DFT results

With r2SCAN meta-GGA, we obtain for CaV2O6 (Pbcn, no. 60) a bulk modulus K of 111 GPa. Measurements on CaV2O6 (C2/m) find a bulk modulus of 49.1 GPa (powder, high-pressure synchrotron X-ray diffraction).
With r2SCAN+D4, we obtain for KLa7Pt2Rh2Te6 (P-3m1) a bulk modulus K of 58 GPa.
With r2SCAN+rVV10, we obtain for KNa2BiTe3 (P213) a bulk modulus K of 18 GPa.
Calculations on TlLu7Ge4O20 (P-1, no. 2) with r2SCAN meta-GGA yield a bulk modulus K of 94 GPa.